First-principles data

antiperovskite Ca3SnO | B3LYP | calculated band gap: 0.79 eV
wurtzite SnC (P63mc, hexagonal), (0001) biaxial strain, ε = -0.75% | PBE0@PBE | calculated band gap: 2.20 eV
spinel Hf3N4 | DFT (LDA) (remark: doubtful) | calculated band gap: 0.70 eV [experiment: Hf3N4 (I-43d): band gap = 2.05 eV (soft X-ray absorption and emission spectroscopy)]
CrTaN2 (P4/mmm, tetragonal) | AM05 | calculated band gap: 0.00 eV
IrCu3 (I4/mmm, tetragonal) | DFT-PBEsol | calculated band gap: 0.00 eV
Zn2AsI (R3m), +2% biaxial strain in the (0001) plane, other dimensions held | HSE06@PBE | calculated band gap: 1.12 eV
CuZnSn2O6 (R3) | PBE+D3 | calculated band gap: 0.00 eV
AlN (P63/mmc) | DFT-PBEsol | calculated band gap: 4.77 eV [experiment: AlN (phase not stated): band gap = 6.2 eV (298 K, second group's measurement, ±0.1 eV, optical absorption)]
CaMg2As2 (P-3m1) | DFT-r2SCAN | calculated band gap: 1.67 eV
HfWO5 (C2) | DFT-r2SCAN | calculated band gap: 2.84 eV
La2Ni8AlGa (P-6m2, hexagonal) | DFT-PBE | calculated band gap: 0.00 eV
NbMo3S3Se2Te3 (Pm), +2.25% uniaxial strain along [100] | rSCAN | calculated band gap: 0.00 eV
Sr3ZrTi2O9 (Cmmm, orthorhombic), -2.25% equibiaxial strain in (001), other strain components zero | TPSS | calculated band gap: 2.44 eV
TaZrSe3Te (P3m1, trigonal), lattice fixed to that of TaMoSe3Te | DFT (LDA) | calculated band gap: 0.00 eV
rorisite (CaFCl) | WC | calculated band gap: 5.56 eV
InGa3Se4 (Cm, monoclinic), (100) biaxial strain, ε = -0.8% | rev-vdW-DF2 | calculated band gap: 0.61 eV
InAlO3 (Imma) | vdW-DF | calculated band gap: 1.54 eV
AlB2N3 (P63/mcm) | r2SCAN+rVV10 | calculated band gap: 3.52 eV
Na2LaYO4 (C2/m, monoclinic), -1% uniaxial strain parallel to [100] | DFT-PBEsol | calculated band gap: 3.89 eV
rutile SnO2 (P42/mnm, tetragonal) | DFT-r2SCAN | calculated band gap: 1.34 eV [experiment: band gap = 3.5 eV (n-type electrode)]
Ba2TiSnO6 (P4/mmm, tetragonal), +3% uniaxial deformation along [001], cell otherwise fixed | DFT-PBE | calculated band gap: 1.92 eV
Li2TaNbO6 (R-3, rhombohedral) | GW (G0W0@PBE) | calculated band gap: 4.16 eV
InGaNSb (Pmc21), +1% uniaxial strain along [001] | DFT-PBEsol | calculated band gap: 0.00 eV
CdZnTe2 (P-4m2, tetragonal) | DFT-PBEsol | calculated band gap: 0.83 eV
In2CoF4 (I4/mmm, tetragonal) | DFT-HSE06 | calculated band gap: 2.99 eV
MnFeNi6 (P4/mmm, tetragonal), +3.6% uniaxial strain parallel to [001] | DFT-PBEsol | calculated band gap: 0.00 eV
Nb2CGe (P63/mmc, hexagonal), lattice fixed to that of Nb2CIn | WC | calculated band gap: 0.00 eV [experiment: unstrained Nb2CGe (P63/mmc): band gap = 0 eV (a metal, no gap)]
HfSnSi2O8 (I-4m2, tetragonal) | LAK | calculated band gap: 3.86 eV
MgPbBi2 (P4/mmm, tetragonal) | DFT (LDA) | calculated band gap: 0.00 eV
Au2Na (Fd-3m, cubic) | AM05 | calculated band gap: 0.00 eV
Zn4SeS3 (P-43m, cubic), under 10 GPa pressure | PBE+U | calculated band gap: 2.27 eV
Hf2Sn2S7Se (Cm, monoclinic), (001) biaxial strain, ε = -1% | HSE06@PBE | calculated band gap: 0.83 eV